First-principles data

We ran PET-MAD-S 1.6 (machine-learned potential) on CsCl-type nickel monoaluminide ((110) biaxial strain, ε = -0.8%) and found that its energy difference ΔE with respect to the unstrained lattice is 1.584 meV per atom and its mean in-plane stress σ∥ (positive = tensile) is -2.722 GPa.
When Be₂ScN₂Cl (P6̄m2) is calculated with DFT-PBE, the C11 is 203.4 GPa, the C12 is 207.2 GPa, the C13 is 14.53 GPa, the C33 is 426.9 GPa and the C44 is 49.56 GPa.
In experiments on BaSe (Fm-3m) at ambient pressure, the band gap is 3.7 eV. We ran DFT-PBEsol on rock-salt barium selenide (pressurized to 0.5 GPa) and found that its calculated electronic band gap is 1.85 eV.
We ran CHGNet 0.3.0 (machine-learned potential) on TiNbO₄ (I4̄m2) ((001) biaxial strain, ε = -0.8%) and found that its V/N is 12.6 Å³ per atom.
In the lab, unstrained AgAlS2 (P3m1) shows a volume of 18.14 Å³/atom (diffraction). When silver aluminum sulfide (P3m1) (-1% [11̄00] uniaxial strain) is calculated with DFT-r2SCAN, the V/N is 18.3 Å³ per atom.
We ran rSCAN on Na2PdC2 (P-3m1) (at 10 GPa) and found that its hole effective mass mh* harmonically averaged over directions is 1.532 m₀.
We ran DFT-PBEsol on a sheet of HfZrSe4 (+2.4% uniaxial strain in its plane, at right angles to a shortest lattice vector) (remark: doubtful) and found that its conduction-band effective mass is 0.30 m₀.
When unstrained Nb2O5 (phase not stated) is measured, the density is 4.47 g/cm³ (given as specific gravity). We ran DFT-PBEsol on niobium pentoxide (Cmmm) (+0.8% [100] uniaxial strain) and found that its lattice constant a is 3.861 Å, its cell parameter along the b axis is 12.98 Å, its c-axis length is 3.854 Å, its theoretical density is 4.572 g/cm³, its average nearest-neighbor distance is 1.934 Å and its shortest O–neighbor distance in the first coordination shell is 1.899 Å.
We ran PBE+U on EuZn₂Ge₂ (P4/nmm) and found that its largest local magnetic moment (spin contribution) is 6.730 μB.
We ran DFT-PBEsol on La2PdCuSb4 (P-4m2) (+3% biaxial strain in the (001) plane) and found that its electronic DOS in a window of about ±0.2 eV centered on the Fermi energy is 0.406 states/eV per atom, its energy difference ΔE with respect to the unstrained lattice is 13.88 meV per atom and its mean in-plane stress σ∥ (positive = tensile) is 3.147 GPa.
We ran DFT (LDA) on an atomically thin sheet of Sn₂Ge₂Se₅S₃ (remark: doubtful: the gap is so narrow that the bands may be inverted) and found that its hole effective mass mh* harmonically averaged over directions is 0.341 m₀.
We ran DFT-r2SCAN on CeCu₂Ge₂ (I4/mmm) and found that its net spin moment is 0.15 Bohr magnetons per atom.
When Ga₂AlSb₃ (Imm2) is calculated with rSCAN, the hole effective mass mh* harmonically averaged over directions is 0.106 m₀.
When Ga₃P₂Sb (P3m1) is calculated with DFT (LDA), the V/N is 22.5 Å³ per atom.
When HgMg3S3Se (P3m1) is calculated with WC, the V/N is 24.6 Å³ per atom.
In experiments on GeSe (Pnma), the volume is 22.57 Å³/atom (diffraction). When rock-salt germanium selenide (Fm3̄m) is calculated with DFT-PBEsol, the V/N is 21.5 Å³ per atom.